Calculated properties

When Ba3CaH7 (Cmcm) is calculated with r²SCAN, the volume per atom is 20 Å³/atom.
In experiments on RuSb (Pnma), the volume is 18.15 Å³/atom (diffraction). We ran r²SCAN on RuSb (No. 62) and found that its volume per atom is 18 Å³/atom.
We ran r²SCAN on LaPd5(30-31) (No. 191) and found that its E_surf is 1.4 J m⁻².
Measurements on Bi2O3 (P21/c) find a cohesive energy of 1735.6 kJ/mol (298.15 K, enthalpy of atomisation at 298 K). Measurements on Bi2O3 (phase not stated) find a density of 9.044 g/cm³ (from fused basic nitrate). We ran r²SCAN on Bi2O3 (Ama2) and found that its mass per unit volume is 7.71 g/cm3, its formation energy ΔE_cp relative to the most competing phases is 49 meV/atom and its cohesive energy E_c is 3.82 eV atom⁻¹.
We ran r2SCAN+rVV10 on Ca2PbSnTeSe3 (No. 47) and found that its mass per unit volume is 5.61 g/cm3, its formation energy ΔE_cp relative to the most competing phases is 78 meV/atom, its cohesive energy E_c is 4.03 eV atom⁻¹ and its density of states at the Fermi energy is 0.00 per eV per atom.
When YGaMoO6 (No. 14) is calculated with r2SCAN+rVV10, the calculated direct band gap is 4.31 eV.
We ran r2SCAN+rVV10 on Nb2Ni3P4 (Cmce) and found that its mass per unit volume is 7.04 g/cm3, its formation energy ΔE_cp relative to the most competing phases is 265 meV/atom, its cohesive energy E_c is 5.26 eV atom⁻¹ and its density of states at the Fermi energy is 0.59 per eV per atom.
When PtSeO5 (No. 143) is calculated with r2SCAN+rVV10, the volume per atom is 13 Å³/atom.
When Li9Fe10Se12S8 (No. 82) is calculated with r2SCAN+rVV10, the formation energy is -0.8 eV atom⁻¹.
We ran HSE06 on Rb2AuBi (No. 63) and found that its calculated direct band gap is 1.49 eV and its calculated band gap including spin-orbit coupling is 1.41 eV.
We ran PBEsol on Ca5PtSi2(3 0 1) (No. 140) and found that its E_surf is 0.8 J m⁻².
When TaSb7Se13 (R3m) is calculated with r2SCAN+rVV10, the magnetic moment is 0.0 μB per atom.